Calculated properties

formula; symmetry; case; method; remark; result; observed
ScAsO3; R3m, No. 160; Si substituting for As, 1 in every 7 substituted; DFT-HSE06; -; "theoretical widest gap near the Fermi level 3.110 eV; theoretical gap between filled and empty levels 3.110 eV; net spin moment of the cell 1 μB; largest spin moment on one atom 0.296 μB"; -
wolframite-type scandium orthoniobate; P2/c, No. 13; Gd substituting for Nb, 1 in every 4 substituted; DFT-HSE06; -; "theoretical widest gap near the Fermi level 3.887 eV; theoretical gap between filled and empty levels 0.082 eV; net spin moment of the cell 5 μB; largest spin moment on one atom 6.816 μB"; undoped ScNbO4 (monoclinic wolframite-type, P2/c): band gap 4.8 eV (powder, UV-vis diffuse reflectance)
RbAgO2; Pmmm, No. 47; F substituting for O, 1 in every 16 substituted; DFT-HSE06; -; "theoretical widest gap near the Fermi level 0.973 eV; theoretical gap between filled and empty levels 0.973 eV; net spin moment of the cell 1 μB; largest spin moment on one atom 0.228 μB"; -
Rb3OI; Pm-3m, No. 221; Br substituting for I, 1 in every 7 substituted; DD-r2SCANH; -; "theoretical widest gap near the Fermi level 3.216 eV; theoretical gap between filled and empty levels 3.216 eV"; -
In3Ga5TeSe7; P3m1, No. 156; -; r2SCANh; doubtful; theoretical widest gap near the Fermi level 0.610 eV; -
HfVBr6; P-31m, No. 162; Se substituting for Br, 1 in every 18 substituted; r2SCAN0; -; "theoretical widest gap near the Fermi level 2.870 eV; theoretical gap between filled and empty levels 2.870 eV; net spin moment of the cell 8 μB; largest spin moment on one atom 2.628 μB"; -
nickel tungsten oxide; P2/c, No. 13; -; ωB97X; not the ground state; "theoretical widest gap near the Fermi level 8.344 eV; theoretical gap between filled and empty levels 8.344 eV; largest spin moment on one atom 1.737 μB"; band gap 2.97 eV (wolframite), ordered moment 2.25 μB (single crystal, for Ni, single-crystal neutron diffraction)
Mg2ZnO3; P4/mmm, No. 123; Bi substituting for Zn, 1 in every 8 substituted; DFT-HSE06; -; "theoretical widest gap near the Fermi level 2.420 eV; theoretical gap between filled and empty levels 0.000 eV"; -